DFT results

Task: estimate the LDA result for tetragonal Sr2HfNbO6 (P4/mmm) (+2.25% uniaxial strain along [110]).
Answer: volume per atom 13.2 Å³/atom

Task: estimate the GGA-PBEsol result for gamma-Ge3N4 (Fd-3m).
Answer: volume per atom 10.0 Å³/atom

Q: What does GGA-PBE give for orthorhombic Co$_5$IrMoTa (Amm2)?
A: The volume per atom is 12.4 Å³/atom.

Task: estimate the GGA-PBEsol result for double perovskite AgCs$_2$F$_6$In (Fm$\bar{3}$m).
Answer: volume per atom 18.3 Å³/atom

Task: estimate the GGA-PBE result for rhombohedral K$_4$P$_2$Zn (R$\bar{3}$m).
Answer: volume per atom 35.0 Å³/atom
Experiment gives K4P2Zn (R-3m) a volume of 34.53 Å³/atom (diffraction).

Q: What does MACE-MPA-0 (machine-learned potential) give for trigonal CHfN$_2$Zr$_2$ (P3m1) (8 GPa)?
A: The volume per atom is 11.9 Å³/atom.

Q: What does PET-MAD-S 1.6+D3(BJ) (machine-learned potential) give for trigonal Mo$_3$S$_7$SeW (P3m1)?
A: The volume per atom is 18.1 Å³/atom.

Q: What does vdW-DF-cx give for trigonal CrN$_6$Nb$_4$Ta (P3m1) (uniaxially strained by +1.6% along [11$\bar{2}$0])?
A: The volume per atom is 10.4 Å³/atom.

Q: What does GGA-PBEsol give for Sr2CuCoO6 (P4/mmm) (-2% uniaxial strain along [100])?
A: The volume per atom is 11.0 Å³/atom.

Task: estimate the vdW-DF-cx result for tetragonal ordered Mg$_{0.6}$Cd$_{0.4}$O (I4/mmm).
Answer: volume per atom 11.4 Å³/atom

Q: What does PET-OMat-S (machine-learned potential) give for Ba2CaMoO6 (Fm-3m) (-3% biaxial strain in the (001) plane)?
A: The volume per atom is 14.6 Å³/atom.
Experiment gives unstrained Ba2CaMoO6 (Fm-3m) a volume of 14.71 Å³/atom (diffraction).

Task: estimate the PET-OMat-S+D3(BJ) (machine-learned potential) result for tetragonal bismuth pentafluoride (I4/m).
Answer: volume per atom 15.7 Å³/atom
Experiment gives it a volume of 15.26 Å³/atom (diffraction).

Q: What does PBE+D3(BJ) give for rhombohedral ordered In$_{0.5}$Ga$_{0.5}$Te (R3m)?
A: The volume per atom is 32.5 Å³/atom.

Q: What does MACE-MPA-0 (machine-learned potential) give for KTiS2 (R-3m) (-1.5% biaxial strain in the (11-20) plane)?
A: The volume per atom is 20.6 Å³/atom.

Task: estimate the r²SCAN result for tetragonal K$_3$NbO$_8$ (I$\bar{4}$2m) (biaxially strained by +3.6% in the (100) plane).
Answer: volume per atom 15.8 Å³/atom

Q: What does PET-OMAD-S (machine-learned potential) give for monoclinic O$_{10}$Ta$_3$V (Pm)?
A: The volume per atom is 13.3 Å³/atom.

Task: estimate the SevenNet-l3i5 (machine-learned potential) result for NbN (I41md).
Answer: volume per atom 11.1 Å³/atom
As measured, NbN (Fm-3m) has a volume of 10.57 Å³/atom (diffraction).

Task: estimate the r²SCAN result for tetragonal Ba$_2$BiO$_6$Ta (P4/mmm).
Answer: volume per atom 15.8 Å³/atom

Q: What does PET-OMat-S (machine-learned potential) give for orthorhombic HfO$_4$Sn (Cmmm) (biaxially strained by +3% in the (001) plane)?
A: The volume per atom is 13.2 Å³/atom.

Q: What does r²SCAN give for hexagonal La$_4$MnOS$_6$ (P6$_3$mc) (remark: not the ground state)?
A: The volume per atom is 22.4 Å³/atom.
Experiment gives La4MnOS6 (P63mc) a volume of 22.12 Å³/atom (diffraction).

Q: What does SCAN give for RbZn2BO3H2 (R32)?
A: The volume per atom is 13.9 Å³/atom.

Task: estimate the GGA-PBEsol result for tetragonal CCrNTi (P4/mmm) (remark: not the ground state).
Answer: volume per atom 9.1 Å³/atom

Task: estimate the PBE+D3(BJ) result for Sn3Se4Te2 (P-3m1) (-1% biaxial strain in the (0001) plane).
Answer: volume per atom 26.7 Å³/atom

Q: What does GGA-PBEsol give for trigonal ReRu (P3m1) (biaxially strained by -3% in the (0001) plane)?
A: The volume per atom is 13.4 Å³/atom.

Q: What does GGA-PBEsol give for Zr2TiVSi4 (Pmm2) (at 9 GPa)?
A: The volume per atom is 14.9 Å³/atom.

Q: What does PBE+D3(BJ) give for tetragonal Cu$_2$GaInSe$_4$ (I$\bar{4}$)?
A: The volume per atom is 23.2 Å³/atom.

Task: estimate the GGA-PBEsol result for BrCsI$_2$Pb perovskite (P4/mmm).
Answer: volume per atom 46.0 Å³/atom
When BrCsI2Pb (P21/m) is measured, the volume is 48.16 Å³/atom (295 K, diffraction).

Task: estimate the PET-OMAD-S (machine-learned potential) result for monoclinic ordered NiGe$_{0.125}$Si$_{0.875}$ (Cm) (biaxially strained by +0.8% in the (001) plane).
Answer: volume per atom 12.1 Å³/atom

Task: estimate the SevenNet-l3i5 (machine-learned potential) result for chalcopyrite copper indium diselenide.
Answer: volume per atom 25.4 Å³/atom
Measurements on CuInSe2 (I-42d) find a volume of 24.26 Å³/atom (diffraction).

Q: What does GGA-PBEsol give for TiCu (P-6m2) (at 4.5 GPa)?
A: The volume per atom is 13.3 Å³/atom.
In experiments on TiCu (P4/mmm) at ambient pressure, the volume is 14.08 Å³/atom (diffraction).

Task: estimate the GGA-PBEsol result for TaVSe5 (I4mm) (at 4 GPa).
Answer: volume per atom 32.8 Å³/atom

Q: What does PET-OMat-S (machine-learned potential) give for PdNi3Si4 (Pm) (-0.5% uniaxial strain along [100])?
A: The volume per atom is 12.9 Å³/atom.